Computed values

r²SCAN gives SiGe2S6 (space group Fdd2) (remark: doubtful) a hole mass (harmonic mean over directions) of 3.133 m_e.

rVV10 predicts that HfCo2Au (space group P4/mmm) has a volume of 14.7 Å³/atom.

Experiment gives LaSe2 (P21/c) a band gap of 1.06 eV (film, optical transmission). r2SCANh gives lanthanum diselenide (space group P2_1/c) a calculated band gap of 0.94 eV.

HISS gives SrZn2GaGe (space group I4mm) a lowest optical phonon at the zone centre (negative if imaginary) of 77.17 cm⁻¹.